Calculated properties

KBi2CuS4 (Cmcm)
functional: r²SCAN+rVV10
D$_{calc}$: 5.60 g/cm^3
formation energy with respect to competing phases: 3 meV/atom
cohesive energy: 3.47 eV per atom

LaBeFeO4 (P63)
functional: r²SCAN+U
heat of formation: -2.70 eV per atom

LuW4B4 (Immm)
functional: DFT-r2SCAN
D$_{calc}$: 15.14 g/cm^3
formation energy with respect to competing phases: 8 meV/atom
cohesive energy: 7.21 eV per atom
N(E$_F$): 0.24 per eV per atom

hexagonal Al$_2$Be$_3$C$_3$ (P6$_3$/mmc)
functional: DFT-PBE
heat of formation: -0.08 eV per atom

cubic CoSeS (P2$_1$3)
functional: DFT-PBE
maximum local magnetic moment: 0.84 Bohr magnetons
magnetic polarization J: 0.24 T
magnitude of the spin polarization at the Fermi level: 38 %
ferromagnetic stabilization energy relative to the lowest competing magnetic order: 22 meV per magnetic atom

monoclinic Bi$_3$LiO$_6$ (P2$_1$/c)
functional: r²SCAN+D4
net spin moment: 0.00 μ_B/atom

tetragonal BaLi$_2$F$_4$ (I-42d)
functional: DFT-r2SCAN
volume per atom: 14.2 Å^3/atom

monoclinic MnCu$_2$O$_3$ (Cm)
functional: r²SCAN+U
maximum local magnetic moment: 3.34 Bohr magnetons
magnetic polarization J: 0.51 T
ferromagnetic stabilization energy relative to the lowest competing magnetic order: -29 meV per magnetic atom

tetragonal Ru$_2$SrSb$_2$ (I4/mmm)
functional: DFT-r2SCAN
bulk modulus: 87 GPa

cubic Pt$_2$Ba (Fd-3m)
functional: DFT-PBE
net spin moment: 0.00 μ_B/atom

trigonal MgYb$_2$I$_6$ (P-31m)
functional: r²SCAN+rVV10
heat of formation: -1.56 eV per atom

orthorhombic sodium tantalum oxide (Cmcm)
functional: DFT-HSE06
net spin moment: 0.00 μ_B/atom

monoclinic NbMg$_2$N$_3$ (C2/c)
functional: DFT-r2SCAN
volume per atom: 12.3 Å^3/atom

Ca2N (R-3m)
functional: rev-vdW-DF2
volume per atom: 23.3 Å^3/atom
measured: volume = 24.02 Å³/atom (298 K, diffraction)

RhPtIn (Pnma)
functional: DFT-PBE
net spin moment: 0.00 μ_B/atom

tetragonal Sn$_3$Cu$_{10}$Pd$_5$ (P4mm)
functional: DFT-r2SCAN
D$_{calc}$: 9.86 g/cm^3
formation energy with respect to competing phases: 73 meV/atom
cohesive energy: 4.01 eV per atom
N(E$_F$): 0.35 per eV per atom

trigonal SnBa$_2$As$_2$S$_6$ (P-3)
functional: DFT-r2SCAN
volume per atom: 28.0 Å^3/atom

tetragonal tribasic sodium phosphate (I-42d)
functional: r²SCAN, harmonic
r2SCAN wavenumber of the lowest Γ-point optical phonon (negative when imaginary): 41 cm^-1
r2SCAN maximum zone-center phonon frequency without the nonanalytic correction: 1031 cm^-1
lowest r2SCAN phonon frequency at zone-boundary points q = G/2 (negative if imaginary): 30 cm^-1
r²SCAN maximum phonon frequency ω$_{max}$: 1089 cm^-1

ZrSbO3F3 (R3)
functional: DFT-r2SCAN
bulk modulus: 30 GPa

triclinic lutetium hafnate (P1), ISPIN = 1
functional: DFT-r2SCAN
heat of formation: -3.81 eV per atom

triclinic MgSnO$_4$H$_2$ (P1)
functional: r²SCAN+rVV10
volume per atom: 9.9 Å^3/atom

orthorhombic Cr$_3$InSe$_2$S$_4$ (Imm2)
functional: DFT-r2SCAN
volume per atom: 20.4 Å^3/atom

C15 V$_2$Zr
functional: DFT-PBE
elastic shear modulus: 8 GPa
Young's modulus of elasticity: 24 GPa
measured: Young's modulus = 54.5 GPa (resonant ultrasound spectroscopy)

cubic Hg$_3$C$_2$H$_2$ (I2$_1$3)
functional: HSE06+D3
heat of formation: 0.68 eV per atom